Simulation summary

We ran DFT-HSE06 on cubic Be₃ZnTe₄ [P-43m] and found that its computed Eg^dir is 2.645 eV.
When monoclinic Cu₃In₂AlO₆ [C2/m] is calculated with TPSSh, the computed Eg^dir is 1.658 eV.
When tetragonal SrNbNO₂ [P4mm] is calculated with DFT-PBEsol, the computed Eg^dir is 1.335 eV. In experiments on SrNbNO2 (perovskite, I4/mcm), the band gap is 1.8 eV (powder, UV-vis diffuse reflectance spectroscopy).
When Mg3HgTe4 [Pm] (on the lattice of Cd3HgTe4) is calculated with evGW0@r2SCAN, the computed Eg^dir is 2.118 eV.
We ran r2SCAN+D4 on hexagonal BI₃ [P6₃/m] (2 GPa) and found that its computed Eg^dir is 2.784 eV.
We ran GW (G0W0 from r2SCAN) on tetragonal CaPb₂SnTe₄ [P4/mmm] (constrained to the SrPb₂SnTe₄ lattice) and found that its computed Eg^dir is 0.938 eV.
When hexagonal KCaAt₃ [P6₃/mmc] is calculated with DD-r2SCANH, the computed Eg^dir is 4.339 eV.
We ran DD-RSH-CAM on tetragonal AlB₄N₅ [I-4] (8 GPa) and found that its computed Eg^dir is 6.972 eV.
We ran evGW@r2SCAN on wolframite-type GaTaO₄ [P2/c] (-1.2% biaxial strain parallel to (001)) and found that its computed Eg^dir is 6.196 eV.
We ran DFT-HSE06 on Cu2ZnBr4 [P-42m] (at 1.5 GPa) and found that its computed Eg^dir is 2.814 eV.
We ran TM on tetragonal Ag₂CdZrTe₄ [I-42m] and found that its computed Eg^dir is 0.920 eV.
When cubic BeZn₃Te₄ [P-43m] is calculated with DFT-r2SCAN, the computed Eg^dir is 2.308 eV.
We ran DFT-HSE06 on M-fergusonite LuNbO₄ (+1% biaxial strain parallel to (001)) and found that its computed Eg^dir is 5.429 eV, its energy difference ΔE with respect to the unstrained lattice is 1.580 meV per atom and its average of the two in-plane principal stresses (tension taken as positive) is 1.962 GPa.
We ran DFT-r2SCAN on monoclinic InGa₂Al₂Sb₅ [Cm] and found that its computed Eg^dir is 0.783 eV.
When PbB2SnO6 [R-3] (+2% uniaxial strain along [0001]) is calculated with DFT-HSE06, the computed Eg^dir is 5.603 eV.
When SrTe [F-43m] is calculated with evGW@r2SCAN, the computed Eg^dir is 4.980 eV. In experiments on SrTe (Fm-3m), the smallest direct gap is 3.6 eV (optical spectroscopy).